Simulation summary

Formula, Symmetry, System, Functional, Remark, Result, measured
Ba2Pt2Al(10-10) slab, R-3m, 6.3 Å thin film, PBEsol, -, E_surf 0.80 J m⁻², -
RuIr2Co, I-4m2, "neutral ruthenium vacancy, 32 atoms/cell", r²SCAN, -, average outward breathing displacement of the defect's nearest neighbours -0.020 Å; maximum host-atom displacement 0.034 Å, -
In2SSe2, C2/m, "sheet, 1 layer", HISS, -, computed band-gap energy 2.76 eV, -
Tl2Cu2HfSe4(010) slab, C2/m, 5.8 Å thin film, HISS+SOC, -, computed band-gap energy 1.85 eV, -
MgV2O6, C2/m, "vanadium-site titanium, 1 in every 12 substituted", LDA+U, -, total spin magnetic moment of the cell 1 Bohr magnetons; maximum site-projected spin moment 0.401 Bohr magnetons, -
Hf2PdGe2, P4/mbm, -, LDA, doubtful: it includes the strain energy of another functional's geometry, E_f -0.74 eV/atom, -
HfTiPd4Al2, P-6m2, "(11-20) surface, 8.4 Å film", HSE06, -, "near-Fermi-level density of states (DOS, window half-width ≈ 0.2 eV) 0.484 states/eV per atom", -
KBiSSe(11-20) slab, R3m, 6.2 Å thin film, WC, -, computed band-gap energy 1.14 eV, -
NbRu3Si2, P4/mmm, "niobium-site tungsten, 1 in every 4 substituted", r²SCAN+D3(BJ), -, "near-Fermi-level density of states (DOS, window half-width ≈ 0.4 eV) 0.476 states/eV per atom", -
Fe3Pt2, -, "(001)-oriented slab, around 9 Å thick, {100} surface in the parent cubic setting, substitutional Mn on the outermost Fe sites", vdW-DF-cx+SOC, -, net magnetic moment μ 2.29 μ_B/atom, -
Li3As, P63/mmc, "(0001) surface, 3.9 Å film", PBEsol, -, ⟨dNN⟩ 2.484 Å; vertical distance between the film's topmost and bottommost nuclei 2.451 Å; minimum interatomic distance 2.452 Å, -
NiCu2, P-3m1, -, PBEsol, -, atomic volume 10.9 Å^3/atom, -
LaScTl2Se4, P2/m, "thallium-site cadmium (site 2 of 2), 1 in every 8 substituted", PBEsol, -, computed largest Eg near the Fermi energy 0.527 eV; computed highest occupied to lowest unoccupied eigenvalue gap 0.000 eV, -
CaMgAl, P-62m, -, r²SCAN, -, E_f -0.18 eV/atom, -
Y3Sc5N8, Cm, "nitrogen-site sulfur (site 4 of 8), 1 in every 16 substituted", PBEsol, -, substitution energy 0.48 eV, -
LuInI6, C2, "sheet, 1 layer", r²SCAN+D3(BJ), -, E_f -1.29 eV/atom, -
LaTlSeTe, R3m, "(11-20) surface, 11.2 Å film", PBEsol, -, electron affinity 3.13 eV, -
ZrRh5In4(110) slab, P4/mmm, 9.2 Å thin film, HSE06, doubtful: it includes the strain energy of another functional's geometry, E_surf 1.25 J m⁻², -
La2Cu3ZnAl4, P-4m2, "neutral Al-on-La antisite, 30-atom cell", r²SCAN, -, average outward breathing displacement of the defect's nearest neighbours -0.009 Å; maximum host-atom displacement 0.263 Å, -
CoTi2Si2, P4/mbm, "(100) surface, 11.8 Å film", r²SCAN, -, "near-Fermi-level density of states (DOS, window half-width ≈ 0.2 eV) 0.483 states/eV per atom", -
ScTiNi4Al2, Amm2, -, r²SCAN, -, unit cell dimension a 7.815 Å; unit cell dimension b 4.026 Å; lattice parameter c 6.977 Å; density 5.772 g/cm3; ⟨dNN⟩ 2.462 Å; mean interatomic distance between aluminum and its 6 nearest neighbouring atoms 2.415 Å, -
Ta4W3, R-3m, "tantalum-site zirconium (next to 4 Ta and 4 W), 1 in every 16 substituted", AM05, doubtful: it includes the strain energy of another functional's geometry, substitution energy 0.74 eV, -
LaInZnTe2Se, Pm, -, AM05, -, effective mass of electrons 0.28 m_e, -
Heusler DyAg2In, -, -, PBEsol, -, atomic volume 20.5 Å^3/atom, volume = 20.62 Å³/atom (diffraction)